First-principles data

According to the RPA on the volume (on r²SCAN's orbitals), MgAl2GeO6 [R-3] has a RPA equilibrium volume of 9.01 Å3/atom. According to the RPA on the volume (on r²SCAN's orbitals), maghrebite (MgAl2(AsO4)2(OH)2·8H2O) has a RPA equilibrium volume of 8.60 Å3/atom. In experiments on it, the volume is 8.80 Å³/atom (diffraction). At the the RPA on the volume (on r²SCAN's orbitals) level, KNb4O5F [P4/mmm] shows a RPA equilibrium volume of 13.14 Å3/atom. Measurements on KNb4O5F (P4/mmm) find a volume of 13.15 Å³/atom (diffraction). At the the RPA on the volume (on r²SCAN's orbitals) level, Sc2BiTe [P63/mmc] shows a RPA equilibrium volume of 26.06 Å3/atom. According to the RPA on the volume (on r²SCAN's orbitals), VCoB4 [P6/mmm] has a RPA equilibrium volume of 7.63 Å3/atom. According to the RPA on the volume (on r²SCAN's orbitals), V2CrH6 [Immm] has a RPA equilibrium volume of 6.34 Å3/atom. At the the RPA on the volume (on r²SCAN's orbitals) level, MgZn2P2 [P-3m1] shows a RPA equilibrium volume of 17.37 Å3/atom. According to the RPA on the volume (on r²SCAN's orbitals), Co2MnO5(OH) [Pmn21] has a RPA equilibrium volume of 8.12 Å3/atom. At the the RPA on the volume (on r²SCAN's orbitals) level, Na2NiCoO4 [P2/m] shows a RPA equilibrium volume of 9.58 Å3/atom. According to the RPA on the volume (on r²SCAN's orbitals), La3YO6 [R-3] has a RPA equilibrium volume of 17.47 Å3/atom. According to the RPA on the volume (on r²SCAN's orbitals), Sr3Ni2H9 [P-3m1] has a RPA equilibrium volume of 10.66 Å3/atom. At the the RPA on the volume (on r²SCAN's orbitals) level, BaC2O4·H2O [C2/m] shows a RPA equilibrium volume of 11.59 Å3/atom. In experiments on it, the volume is 11.55 Å³/atom (293 K, diffraction). According to the RPA on the volume (on r²SCAN's orbitals), Cs4SnTe4 [I-42m] has a RPA equilibrium volume of 49.61 Å3/atom. According to the RPA on the volume (on r²SCAN's orbitals), fcc Fe has a RPA equilibrium volume of 12.56 Å3/atom. Experimentally, Fe (Fm-3m) has a volume of 11.89 Å³/atom (diffraction). At the the RPA on the volume (on r²SCAN's orbitals) level, Cs2PtI4Cl2 [C2/m] shows a RPA equilibrium volume of 38.02 Å3/atom. According to the RPA on the volume (on r²SCAN's orbitals), Cs2SbH [I4mm] has a RPA equilibrium volume of 46.14 Å3/atom. At the the RPA on the volume (on r²SCAN's orbitals) level, Cu2NbSbO6 [C2/m] shows a RPA equilibrium volume of 13.54 Å3/atom. At the the RPA on the volume (on r²SCAN's orbitals) level, Ag2SiO3 [P212121] shows a RPA equilibrium volume of 13.40 Å3/atom. As measured, it has a volume of 13.35 Å³/atom (diffraction).